Calculations on InGa₂P₃ (R3, #146) with HSE06@PBE yield a theoretical bandgap of 1.52 eV.
With PBEsol, we obtain for AlN (Fm-3m, #225) (-1% biaxial strain in the (001) plane) a frequency of the lowest Γ-point optical mode (negative values denote imaginary frequencies) of 446.6 1/cm.
Calculations on ScMn₂AlC (P4/mmm, #123) (no spin) with PBEsol yield an electronic DOS in a window of about ±0.4 eV centered on the Fermi energy of 1.017 states/eV per atom and an energy relative to the FM-initialized state of 87.72 meV per Mn atom.
With PBE, we obtain for SnZrO₃ (P4mm, #99) a hole effective mass (harmonic mean over directions) of 0.513 m₀.
With PBE, we obtain for Hf3Zr2TiN6 (Cm) an atomic volume of 11.5 Å³/atom.
Calculations on GeSi₄C₅ (I-4m2, #119) (+1.2% uniaxial strain along [110]) with LDA yield an elastic strain energy of 1.603 meV per atom and a σ_uniaxial (tensile > 0) of 4.091 GPa.
Calculations on Ti₃Pb (P6₃/mmc, #194) with EAM (force field) yield an atomic volume of 22.1 Å³/atom.
Calculations on Hf3SnO8 (P-43m) with r2SCAN (remark: doubtful: two programs disagree under PBEsol) yield a static k value of 35.0. In experiments on Hf3SnO8 (alloy, Pbcn), the static permittivity is 13 (dielectric measurement).